crystal; space group; system; measured; functional; remark; result
HfTiO4; P21/c; +4.5% shear strain between [001] and [010]; -; WC; -; "mh* (harmonic average over directions) 2.607 mₑ; strain energy 13.38 meV/atom; σ_shear 8.396 GPa"
HFeO2; P-1; -; HFeO2 (α (goethite), Pnma): ordered moment = 4 μB (for Fe); DFT-LDA; -; largest atomic spin magnetic moment 3.870 μB
Ag5CuSn2; Pmm2; +1.5% uniaxial strain along [100]; -; DFT (PBE); -; mean atomic volume 18.7 Å³/atom
InAlN2; P3m1; -; -; DFT (PBE); -; mean atomic volume 13.3 Å³/atom
Hf3SiO8; Immm; -; -; DFT-LDA; -; mh* (harmonic average over directions) 1.710 mₑ
rutile MnF2; P42/mnm; +3.6% biaxial strain in the (001) plane, other dimensions held; unstrained MnF2 (P42/mnm): highest zone-centre phonon = 476 cm⁻¹ (polarized Raman scattering at room temperature); PW91; "not the ground state; without LO-TO splitting"; highest optical phonon frequency at Γ 417 cm^-1
YAgOSe; R3m; at 16 GPa; -; r2SCAN meta-GGA; -; calculated bandgap energy 1.29 eV
LiMnO2; P2/c; -; -; PBE0; -; calculated bandgap energy 4.15 eV